First-principles data

PtHgCd intermetallic (P-62m) by r2SCAN meta-GGA -> modulus of rigidity (G) 24 GPa, modulus of elasticity 68 GPa
Ga3AlN4 (P-43m) by r2SCAN meta-GGA -> atomic volume 11.1 Å³/atom
calcium platinum phosphide CaPt₃P (P4/nmm) by DFT (PBEsol) -> net spin moment 0.00 μ_B/atom
yttrium iron titanium oxide Y₂FeTiO₆ (P2₁/c) by HSE06 hybrid DFT -> theoretical bandgap energy 2.46 eV
tantalum antimonide Ta₃Sb (Pm-3n) by r2SCAN meta-GGA -> Wulff-averaged surface energy 2.09 J/m^2, flatness of the Wulff construction 1, elongation of the equilibrium morphology 1, sphericity of the Wulff shape 0.98, E_f of a 5 nm nanoparticle 0.129 eV/atom
zinc-blende CdS (F-43m), start: HSE06 by G0W0 from HSE06 with spin-orbit coupling -> theoretical bandgap energy 2.61 eV; vs lab value: band gap 2.41 eV (cubic)
AuGe7V16O48 (P1) by HSE06 hybrid DFT (remark: the magnetic order is undecided) -> maximum magnetic moment on an individual atom 0.77 μ_B, magnetic polarization J 0.02 T, energetic preference for ferromagnetism over the lowest-lying alternative ordering -1 meV per magnetic atom
cadmium gallium selenide CdGa₂Se₄ (R3) by HSE06 hybrid DFT -> theoretical direct gap Eg^dir 2.44 eV, theoretical band-gap energy (incl. SOC) 2.34 eV; vs lab value: CdGa2Se4 (I-4): smallest direct gap 2.41 eV (direct, optical absorption), band gap 2.43 eV (single crystal, photoelectric measurements)
HfZnGa₂ intermetallic (P4₂/mmc) by r2SCAN meta-GGA -> net spin moment 0.00 μ_B/atom
Ni₅Pt₃ intermetallic (P3m1) by DFT (PBEsol) -> maximum magnetic moment on an individual atom 0.78 μ_B, magnetic polarization J 0.50 T, absolute DOS spin polarization at EF 70 %, energetic preference for ferromagnetism over the lowest-lying alternative ordering 5 meV per magnetic atom
Ba₁₁Ti₈O₂₈ (Pmmm) by r2SCAN+U+rVV10 -> theoretical direct gap Eg^dir 1.75 eV
niobium rhodium silicide NbRhSi (Pnma) by r2SCAN meta-GGA -> modulus of rigidity (G) 125 GPa, modulus of elasticity 319 GPa
W₃TeS₅ (Pnma) by r2SCAN meta-GGA -> atomic volume 20.9 Å³/atom
Cs2Au (P42/mnm) by r2SCAN meta-GGA -> formation energy per atom -0.21 eV/atom
hafnium palladium antimonide HfPd₅Sb₂ (I4/mmm) by r2SCAN meta-GGA -> atomic volume 18.9 Å³/atom
Ge3SiO8 (I-42m) by r2SCAN meta-GGA -> atomic volume 11.5 Å³/atom
Mg32OTe31 (P-43m) by r2SCAN+rVV10 -> modulus of rigidity (G) 14 GPa, modulus of elasticity 36 GPa
gold gallium oxide AuGaO₂ (R-3m) by r2SCAN meta-GGA -> atomic volume 12.1 Å³/atom
Ta₂Hf₆BaSb₄S₂₄ (P-1) by r2SCAN meta-GGA -> formation energy per atom -1.28 eV/atom
rubidium magnesium molybdenum oxide Rb₂Mg₇Mo₁₂O₃₂ (P-3m1) by HSE06 hybrid DFT -> theoretical direct gap Eg^dir 2.71 eV
iron nickel germanide Fe₃NiGe₆ (P-4c2) by r2SCAN meta-GGA -> maximum magnetic moment on an individual atom 1.83 μ_B, magnetic polarization J 0.16 T, absolute DOS spin polarization at EF 99 %
Sn₆AuCu₅Li₁₁Na (P3m1) by r2SCAN+rVV10 -> D_calc 5.81 g/cm3, cohesive energy Ec 3.01 eV/atom, D(EF) 0.266 per eV per atom
sodium copper chromium oxide Na₂CuCr₂O₈ (P-1) by r2SCAN+U+rVV10 -> net spin moment 0.00 μ_B/atom
cubic NaTaO3 (Pm-3m) by r2SCAN meta-GGA -> atomic volume 12.3 Å³/atom; vs lab value: volume 12.15 Å³/atom (diffraction)